DFT results

TiSrO$_3$ (No. 194), (0001)-plane biaxial strain: +3.6% by rigid-ion Morse (force field) -> atomic volume 13 Å3/atom; vs experiment: unstrained TiSrO3 (Pm-3m): volume = 11.91 Å³/atom (diffraction)
Zr$_2$HfO$_6$ (No. 5), -3% uniaxial strain parallel to [001] by PET-OMAD-S (machine-learned potential) -> atomic volume 25 Å3/atom
ZrSnS3Se (P3m1) by PBE+D3(BJ) -> atomic volume 23 Å3/atom
ordered Zr$_{0.25}$Ti$_{0.75}$O$_2$ (No. 121) by PBE -> atomic volume 11 Å3/atom
TiO$_2$ (No. 166) by PBEsol -> atomic volume 24 Å3/atom; vs experiment: TiO2 (P42/mnm): volume = 10.39 Å³/atom (diffraction)
1T-SnSSe by LDA -> atomic volume 23 Å3/atom
Sb$_2$AlP$_2$As (No. 119) by PBE -> atomic volume 27 Å3/atom
fluorite-type CoSi$_2$ (No. 225), (001)-plane biaxial strain: -2% by SevenNet-0 (machine-learned potential) -> atomic volume 13 Å3/atom; vs experiment: unstrained CoSi2 (Fm-3m): volume = 12.87 Å³/atom (diffraction)
Ga4NAs3 (Cmmm), at 12 GPa by LDA -> atomic volume 15 Å3/atom
InBSi (P63/mmc) by PBE -> atomic volume 18 Å3/atom
ordered Ga$_{0.5}$Al$_{0.5}$N (No. 156), +1% uniaxial strain parallel to [11-20] by LDA -> atomic volume 11 Å3/atom
MgNi$_2$Ge (No. 225) by PBEsol -> atomic volume 12 Å3/atom
Co$_6$FeMn (No. 225) by PET-OMat-S (machine-learned potential) -> atomic volume 11 Å3/atom
GeSi$_2$ (No. 119), (001)-plane biaxial strain: -0.5% by MACE-MPA-0 (machine-learned potential) -> atomic volume 21 Å3/atom
Pt6PbSb (P4/mmm) by r2SCAN -> atomic volume 17 Å3/atom
Zn$_2$ScGe$_2$ (No. 139) by PBEsol -> atomic volume 17 Å3/atom